First-principles data

According to PBEsol, SrCaTiMnO₆ (Pmmm, orthorhombic) (biaxial ε_∥ = +1.5%, (001) plane) has a largest atomic spin magnetic moment of 2.311 μ_B, a strain energy E_s of 5.535 meV/atom and a direction-averaged in-plane stress σ_ip (positive for tension) of 5.304 GPa.
According to PBEsol, LiBaGaP₂ (I4̄m2, tetragonal) (under uniaxial strain of +2% in the [001] direction) has a volume per atom of 20.9 A^3/atom.
According to PBE, CaTiCd₄Sb₄ (P2/m, monoclinic) (under uniaxial strain of -2.4% in the [010] direction) has a magnetic moment per atom of 0.19 μB per atom.
At the PBEsol level, strontium disilicide (P6/mmm, hexagonal) shows a minimum optical phonon frequency ω_min at the Γ point (imaginary modes negative) of -37.48 cm-1.
At the revTPSS level, MgHg2S2Se (P3m1) (remark: doubtful: it includes the strain energy of another functional's geometry) shows a formation energy from the elements of -0.53 eV atom⁻¹.
At the rVV10 level, NbWTe₄ (P6̄m2, hexagonal) shows a cell parameter a of 3.665 Å, a lattice constant c of 14.12 Å, a volumetric mass density of 7.960 g/cc and a mean nearest-neighbour distance of 2.804 Å.
At the GW (G₀W₀@PBE) level, Rb₂AuCuO₂ (C2/m, monoclinic) shows a computed minimum direct band gap of 2.011 eV.
At the PET-OMat-S (machine-learned potential) level, HgCdSeTe (I-4m2) shows a S-wave velocity of the polycrystalline material of 1.460 km s⁻¹ and a Debye temperature from elastic constants of 151.4 K.
At the PBEsol level, TiNiSi₄ (Amm2, orthorhombic) (external pressure of 7.5 GPa) (remark: doubtful: the average over energy may be far from the value at the Fermi level itself, and can even change the other way) shows a DOS near E_F (about ±0.2 eV) of 0.563 states/eV per atom.
At the PBEsol level, niobium monoarsenide (I4₁md, tetragonal) shows a volume per atom of 17.2 A^3/atom. Experiment gives it a volume of 17.39 Å³/atom (diffraction).
According to PBEsol, cristobalite-type germanium oxide (P4₁2₁2, tetragonal) (under uniaxial strain of +0.5% in the [110] direction) has a minimum optical phonon frequency ω_min at the Γ point (imaginary modes negative) of 69.07 cm-1, an average high-frequency dielectric constant of 2.955 and an isotropically averaged refractive index n(λ → ∞) of 1.719. Measurements on unstrained GeO2 (P42/mnm) find an electronic permittivity of 4.4 (along c). Measurements on unstrained GeO2 (amorphous) find a refractive index of 1.6.
According to HSE06, Al4PAs3 (P3m1) has a computed bandgap energy of 2.35 eV.
At the r2SCAN level, Zr₃Ta₃Pb₄ (Amm2, orthorhombic) (remark: doubtful: it includes the strain energy of another functional's geometry) shows a formation energy from the elements of 0.24 eV atom⁻¹.
According to PET-OMat-S (machine-learned potential), PtNi3AuZn3 (P-4m2) (-0.8% biaxial strain in the (100) plane) has a volume per atom of 13.3 A^3/atom.
According to PBE, RuCoPtNi (Pmmm, orthorhombic) has a DOS near E_F (about ±0.2 eV) of 1.475 states/eV per atom, a ⟨v_F⟩ of 2.657 10⁵ m/s, a spin polarization P close to the Fermi level of -4.43 % and a largest atomic spin magnetic moment of 1.709 μ_B.
According to MACE-MPA-0 (machine-learned potential), NiAg3 (P4/mmm) (-1.5% uniaxial strain along [110]) (remark: without LO-TO splitting) has a maximum zone-center phonon frequency (no LO-TO splitting) of 179 cm-1.
At the revPBE level, CsH₂SbO₄ (P2₁, monoclinic) (biaxial ε_∥ = -0.75%, (001) plane) shows a volume per atom of 19.6 A^3/atom.
At the PBE+D3(BJ) level, platinum(IV) sulfide (P3̄m1, trigonal) (under uniaxial strain of -1.6% in the [11̄00] direction) shows a minimum optical phonon frequency ω_min at the Γ point (imaginary modes negative) of 292.4 cm-1.
At the LDA level, elemental sodium (Im3̄m, cubic) shows a DOS near E_F (about ±0.2 eV) of 0.443 states/eV per atom and a ⟨v_F⟩ of 10.98 10⁵ m/s.
At the PBE level, La₅Fe₄Ni₂Zn₁₁ (Cmmm, orthorhombic) shows a largest atomic spin magnetic moment of 1.810 μ_B.
At the MACE-MPA-0+D3(BJ) (machine-learned potential) level, InAlSe₃ (R32, rhombohedral) shows an elastic stiffness c44 of 16.57 GPa, an isotropic Poisson ratio (VRH) of 0.368, a speed of sound (longitudinal, polycrystalline) of 4.202 km s⁻¹, a S-wave velocity of the polycrystalline material of 1.922 km s⁻¹ and a Debye temperature from elastic constants of 227.6 K.
At the TASK level, NaGaTe₂ (I4/mcm, tetragonal) (external pressure of 1 GPa) shows a hole effective mass (harmonic mean over directions) of 0.504 mₑ.
According to SevenNet-0 (machine-learned potential), Ca₂ZrTiO₆ (P4/mmm, tetragonal) has a minimum optical phonon frequency ω_min at the Γ point (imaginary modes negative) of -214.7 cm-1.
According to MACE-MPA-0 (machine-learned potential), FeAl2 (I4/mmm) (on the lattice of RuAl2) (remark: without LO-TO splitting) has a maximum zone-center phonon frequency (no LO-TO splitting) of 333 cm-1.